Bi$_{2}$La$_{3}$S [P$\bar{3}$m1] by DFT-r2SCAN => volume 32.9 A^3/atom
P$_{2}$SiSr [C2/c] by DFT-r2SCAN => volume 23.0 A^3/atom
Ni$_{2}$Se [Cmcm] by DFT-r2SCAN => volume 16.0 A^3/atom
B$_{3}$Os$_{7}$ [P6$_{3}$mc] by DFT-r2SCAN => volume 11.7 A^3/atom
Ag$_{24}$FeSn$_{7}$ [Imm2] by DFT-r2SCAN => volume 18.5 A^3/atom
pyrochlore In$_{2}$Ir$_{2}$O$_{7}$ by r²SCAN+rVV10 => volume 11.3 A^3/atom
perovskite potassium zinc fluoride by DFT-r2SCAN => volume 13.2 A^3/atom; vs lab value: volume = 13.29 Å³/atom (diffraction)
BiHoTe$_{3}$ [R3m] by HSE06+D3 => volume 31.8 A^3/atom
Hf$_{2}$PdTc [Fm$\bar{3}$m] by r²SCAN+rVV10 => volume 17.4 A^3/atom
Ce2Ni12P7 [P-6] by DFT-r2SCAN => volume 12.5 A^3/atom
YScSe3 [Pnma] by DFT-r2SCAN => volume 24.3 A^3/atom
OZr$_{4}$ [R$\bar{3}$] by DFT-r2SCAN => volume 19.1 A^3/atom
Hf3ZrN4 [P-6m2] by DFT-r2SCAN => volume 11.8 A^3/atom
Mn$_{13}$Si$_{2}$ [P$\bar{1}$] by DFT-r2SCAN => volume 13.1 A^3/atom
Al$_{2}$Hf$_{6}$Pt [P$\bar{6}$2m] by DFT-r2SCAN => volume 20.1 A^3/atom
Pd$_{2}$Si$_{3}$Y$_{3}$ [Cmcm] by DFT-r2SCAN => volume 19.6 A^3/atom